Simulation summary

2H-tungsten(IV) selenide, (0001) in-plane biaxial strain of +2.4% by r2SCAN+rVV10 => energy relative to the unstrained cell 16.54 meV/atom, mean in-plane stress, positive in tension 5.229 GPa
Ga$_{5}$N$_{6}$Sc (R3, rhombohedral) by r2SCAN meta-GGA => hole mass (harmonic mean over directions) 0.574 m_e
Cu$_{3}$Rh (Cmmm, orthorhombic), (001) in-plane biaxial strain of -1.5% by DFT (PBEsol) => lattice constant a 5.129 Å, lattice constant b 7.033 Å, lattice constant c 2.634 Å, density 10.26 g/cm³, mean distance to the nearest neighbour 2.544 Å, shortest distance from Rh to its first shell of neighbours 2.544 Å
Al$_{2}$GaN$_{3}$ (P$\bar{3}$m1, trigonal), (10$\bar{1}$0) in-plane biaxial strain of +1.2% by HSE06@PBE => computed band gap 3.86 eV [experiment: Al2GaN3 (alloy, P63mc): band gap 4.87 eV (film, optical transmittance and reflectance)]